At the HSE level, tetragonal Ni<sub>8</sub>MoV in P4/m, No. 83 shows a polycrystalline longitudinal sound velocity of 6.178 km/s, a speed of sound (shear waves, polycrystal) of 3.087 km/s and a Θ<sub>D</sub> (elastic) of 463.8 K.
According to TM, Mn substituting for Ag (site 1 of 2) in Ag2GaSnSe4 in I-4 (1 in 10) (remark: doubtful: it includes the strain energy of another functional's geometry) has a substitution energy of -0.7 eV.
In experiments on undoped Bi2Te2S (R-3m), the band gap is 0.22 eV (polycrystal, from the Seebeck coefficient against temperature). According to DD-r²SCANH, substitutional Sb on the Bi site in tetradymite (Bi<sub>2</sub>Te<sub>2</sub>S) (on 1 of 14 sublattice sites) has a computed maximum bandgap in the neighbourhood of the Fermi energy of 0.785 eV and a computed HOMO-LUMO energy gap ΔE<sub>HL</sub> of 0.785 eV.
At the r²SCAN level, a (100)-oriented surface of C49 HfGe<sub>2</sub> (5.7 Å thick layer) (remark: doubtful: the cell's symmetry or starting geometry may have kept it from a lower structure) shows an extent of the slab's atomic coordinates along the surface normal of 3.860 Å.
According to r²SCAN, the (101) surface of Nb5Cu in P4/mmm (12.4 Å film) has a surface energy γ of 2.5 J m-2.
According to BEEF-vdW, substitutional Mn on the Mo site (14-fold site) in monoclinic Al<sub>3</sub>Mo<sub>5</sub> in C2/c, No. 15 (on 1 of 20 sublattice sites) has a density of states within about 0.4 eV of the Fermi energy of 0.638 states/eV per atom, a near-E<sub>F</sub> spin polarization of 3.15 %, a total magnetic moment per cell of 1.619 μB and a maximum spin magnetic moment on a single atom of 1.655 μB.
According to optB88-vdW, a (110)-oriented surface of cubic Sr<sub>2</sub>P in Fd-3m, No. 227 (11.0 Å thick layer) (remark: doubtful: it includes the strain energy of another functional's geometry) has a surface energy γ of 0.8 J m-2.
According to HSE, the (11-20) surface of Ni3GeSi in P-6m2 (11.4 Å film) has a workfunction of 4.9 eV.
According to HSE, substitutional As on the Bi site (site 1 of 2) in triclinic TaBiO<sub>4</sub> in P-1, No. 2 (on 1 of 4 sublattice sites) has a length of lattice vector a of 5.524 Å, a length of lattice vector b of 7.695 Å, a cell length c of 7.890 Å, an average distance from the dopant site to its 7 nearest neighbors of 2.475 Å and a relative change in mean atomic volume of 0.004 %.
At the r²SCAN level, tetragonal Ga<sub>2</sub>Pt<sub>9</sub>Ta in P4/mmm, No. 123 shows a density of states within about 0.4 eV of the Fermi energy of 0.400 states/eV per atom.
At the r²SCAN level, substitutional Au on the Ni site (site 3 of 4) in trigonal NiPdCo in P3m1, No. 156 (8.33% Au substitution) shows a density of states within about 0.4 eV of the Fermi energy of 0.997 states/eV per atom, a near-E<sub>F</sub> spin polarization of -65.11 %, a total magnetic moment per cell of 34 μB and a maximum spin magnetic moment on a single atom of 2.030 μB.
According to sX-LDA, trigonal Mg<sub>2</sub>K<sub>2</sub>Si<sub>2</sub>O<sub>7</sub> in P-31m, No. 162 has a computed bandgap energy of 6.7 eV.
At the PET-OMAD-S (machine-learned potential) level, cubic InAgAuCa in F-43m, No. 216 shows a K<sub>0</sub> of 69 GPa.
At the GGA-PBEsol level, a neutral In vacancy (site 3 of 5) in a sheet of In5GaTeSe5 (36-atom cell, from the pure elements) shows a formation energy of 2.2 eV.
At the r²SCAN level, a chromium-for-titanium substitution (site 2 of 2) in triclinic titanium tungsten molybdenum carbide Ti2WMoC3 in #1 (1 out of 8) shows a length of lattice vector a of 3.033 Å, a length of lattice vector b of 5.223 Å, a cell length c of 5.240 Å, an average distance from the dopant site to its 5 nearest neighbors of 2.084 Å and a relative change in mean atomic volume of -1.198 %.
According to rVV10, a (101)-oriented surface of tetragonal Mo<sub>5</sub>W<sub>2</sub> in I4/mmm, No. 139 (9.3 Å thick layer) has a computed bandgap energy of 0.0 eV.